- cubic Cs$_5$K$_{24}$ (#217): r²SCAN D$_{calc}$ 1.09 g/cm^3, ΔE vs. competing phases 6 meV atom⁻¹, cohesive energy 0.82 eV atom⁻¹, DOS(E$_F$) 0.81 per eV per atom
- (0001) hexagonal NaY$_7$C$_4$ surface (#187): r²SCAN surface energy σ 0.4 J m⁻²
- tetragonal Hf$_2$Rh$_2$SnTe (#115): r²SCAN volume 21 Å³/atom
- tetragonal NaSr$_{23}$B$_8$N$_{24}$ (#123): r²SCAN (remark: the magnetic order is undecided) magnetic moment per atom 0.0 μB/atom
- (21$\bar{3}$0) hexagonal Nb$_3$SeS$_3$ surface (#176): r2SCAN+rVV10 surface energy σ 1.0 J m⁻²
- (0001) rhombohedral LaY$_2$S$_4$ surface (#166): r2SCAN+rVV10 WF 5.5 eV
- orthorhombic FeCo$_2$As$_3$ (#62): r²SCAN formation energy per atom -0.1 eV atom⁻¹
- Hf3Nb6C8 (P-31m): r²SCAN D$_{calc}$ 9.43 g/cm^3, ΔE vs. competing phases -13 meV atom⁻¹, cohesive energy 7.83 eV atom⁻¹, DOS(E$_F$) 0.17 per eV per atom
- triclinic GdHg$_8$P$_{15}$ (#1): r2SCAN+rVV10 volume 22 Å³/atom
- KSc2AsS2 (P63/mmc), (0001) surface: r2SCAN+rVV10 WF 1.6 eV
- ZnV2O6 (Pbcn): r2SCAN+rVV10 D$_{calc}$ 4.90 g/cm^3, ΔE vs. competing phases -19 meV atom⁻¹, cohesive energy 5.56 eV atom⁻¹; vs experimental value: ZnV2O6 (C2): density = 4350 kg/m³
- LaNiSn (Pnma), (101) surface: r²SCAN (remark: on (101), N next to La, H to La and Ni) NH$_3$ dissociation barrier relative to the adsorbed molecule at the r2SCAN level 0.51 eV, r2SCAN saddle-point energy for NH$_3$ dissociation -0.27 eV, r2SCAN dissociative adsorption energy of NH$_3$ (adjacent fragments) -1.56 eV
- hexagonal Zr$_5$PtSb$_3$ (#193): r²SCAN magnetic moment per atom 0.0 μB/atom
- tetragonal Fe$_4$Co$_5$Ge$_2$ (#115): r²SCAN bulk modulus B 191 GPa
- triclinic Ag$_{45}$Bi$_{30}$As$_2$ (#2): r2SCAN+rVV10 volume 24 Å³/atom
- tetragonal NaMoNi$_4$Cu$_2$ (#119): r²SCAN shear modulus of elasticity 29 GPa, Young's modulus 73 GPa
- orthorhombic Mg$_6$SbAsN$_2$ (#51): r2SCAN+rVV10 shear modulus of elasticity 75 GPa, Young's modulus 176 GPa
- rhombohedral Sr$_3$GeO$_5$ (#160): r2SCAN+rVV10 volume 15 Å³/atom
- trigonal Rb$_3$As$_2$Br$_9$ (#164), Se on the Br site (Se$_\text{Br}$): r2SCAN+rVV10 room-temperature spectral width of the acceptor emission 0.50 eV, total Huang-Rhys (HR) factor of the defect centre 46.3
- monoclinic LuHf$_2$O$_5$I (#14): r²SCAN magnetic moment per atom 0.0 μB/atom
- tetragonal spinel CuRh$_2$O$_4$: r²SCAN bulk modulus B 176 GPa
- trigonal YCo$_2$Si$_3$ (#164): r²SCAN D$_{calc}$ 5.59 g/cm^3, ΔE vs. competing phases 95 meV atom⁻¹, cohesive energy 5.18 eV atom⁻¹, DOS(E$_F$) 0.37 per eV per atom
- monoclinic WPt$_3$ (#10): r²SCAN D$_{calc}$ 20.79 g/cm^3, ΔE vs. competing phases 114 meV atom⁻¹, cohesive energy 6.42 eV atom⁻¹, DOS(E$_F$) 0.73 per eV per atom
- monoclinic ZrO$_2$ (#11): r²SCAN volume 12 Å³/atom; vs experimental value: ZrO2 (P21/c): volume = 11.88 Å³/atom (diffraction)
- HfNb3Se2 (C2/m): r2SCAN+rVV10 volume 20 Å³/atom
- triclinic K$_4$(S$_4$)(SH)$_2$ (#1): r2SCAN+rVV10 D$_{calc}$ 1.84 g/cm^3, cohesive energy 3.07 eV atom⁻¹
- (100) orthorhombic Co$_2$Ge surface (#62): r²SCAN surface energy σ 1.4 J m⁻²
- AgInGeS₄ (Pna2₁, no. 33), Ga substitutional on Ge: the study of a defect (r2SCAN, against HSE06's band edges, with one trapped carrier's self-interaction removed) E$_f$(defect) at E$_F$ = (E$_V$ + E$_C$)/2 for the most favorable chemical potentials 0.54 eV
- orthorhombic Na$_2$HfGeO$_5$ (#19): a fit to the RPA's screening (on r2SCAN's bands) range-separation parameter μ 1.34 Å⁻¹
- trigonal ordered Zn$_3$Ga$_{5.5}$Al$_{1.5}$Ge$_3$N$_{13}$ (#143): HSE06 theoretical energy gap 2.9 eV
- Ca2CuO2I2 (P4/mnc): r2SCAN+U+rVV10 formation energy per atom -2.0 eV atom⁻¹
- CsZn₂AlTe₄ (C222₁, no. 20): HSE06+D3 magnetic moment per atom 0.0 μB/atom